- Th2Pd2In [P4/mbm]: r²SCAN V/N 24.0 A^3/atom
- FeAsO4 [P-1]: r²SCAN+U V/N 13.7 A^3/atom; vs expt.: FeAsO4 (P21/c): volume = 12.36 Å³/atom (diffraction)
- HfPt3 [R-3m]: r²SCAN V/N 16.1 A^3/atom; vs expt.: HfPt3 (P63/mmc): volume = 15.83 Å³/atom (diffraction)
- Heusler LuPd2In [Fm-3m]: r²SCAN V/N 18.5 A^3/atom
- TcAlGe [Fdd2]: r²SCAN V/N 14.1 A^3/atom
- BaLa2Rh3Si3 [Pmmn]: r²SCAN+rVV10 V/N 22.2 A^3/atom
- NiCu2Al4 [R-3m]: r²SCAN V/N 13.7 A^3/atom
- Tb2W2Si2C [C2/m]: r²SCAN V/N 19.7 A^3/atom
- Zr3Cu4Ge4 [Immm]: r²SCAN V/N 15.7 A^3/atom
- YCo2B2 [I4/mmm]: r²SCAN+rVV10 V/N 11.6 A^3/atom; vs expt.: volume = 11.84 Å³/atom (diffraction)
- LaPtIn [P-62m]: r²SCAN V/N 24.0 A^3/atom
- ordered Ni2Ge0.5Si0.5 [Pnma]: r²SCAN V/N 11.4 A^3/atom
- Sr4CdRe2O12 [P-1]: r²SCAN V/N 14.3 A^3/atom
- NaMgVO4 [Cmcm]: r²SCAN V/N 11.9 A^3/atom
- Pt2Al [Fm-3m]: r²SCAN+rVV10 V/N 15.9 A^3/atom
- CuAu-ordered copper indium ditelluride: r²SCAN+rVV10 V/N 29.9 A^3/atom; vs expt.: CuInTe2 (I-42d): volume = 29.33 Å³/atom (diffraction)
- dilithium imide [Cmcm]: r²SCAN+rVV10 V/N 7.6 A^3/atom
- BaPtGa [P213]: PBEsol V/N 26.3 A^3/atom
- LaCu2Sn2 [P4/nmm]: r²SCAN V/N 21.5 A^3/atom; vs expt.: volume = 20.94 Å³/atom (diffraction)
- Cs2BiCl4F [P4/mmm]: r²SCAN+rVV10 V/N 34.4 A^3/atom
- Y2RhSi3 [P6/mmm]: r²SCAN V/N 19.2 A^3/atom
- LiBeAs [P4/nmm]: r²SCAN+rVV10 V/N 14.3 A^3/atom; vs expt.: volume = 14.57 Å³/atom (diffraction)
- CuHg4Te5 [Imm2], spin-restricted: PBE V/N 34.0 A^3/atom
- ordered W0.5Mo0.5C [P-6m2]: r²SCAN V/N 10.4 A^3/atom